At the rSCAN level, Si (silicon) shows a volume of 20.1 A^3/atom. In experiments on Si (Fd-3m), the volume is 20.02 Å³/atom (298 K, diffraction).

At the r2SCAN level, orthorhombic LaIrCu (space group Imma, no. 74) shows a volume of 18.3 A^3/atom.

At the r2SCAN level, cubic K2NaBi (space group F-43m, no. 216) shows a volume of 34.9 A^3/atom.

According to PBEsol, trigonal ordered In0.5Al0.5P0.25Sb0.75 (space group P3m1, no. 156) has a volume of 29.4 A^3/atom.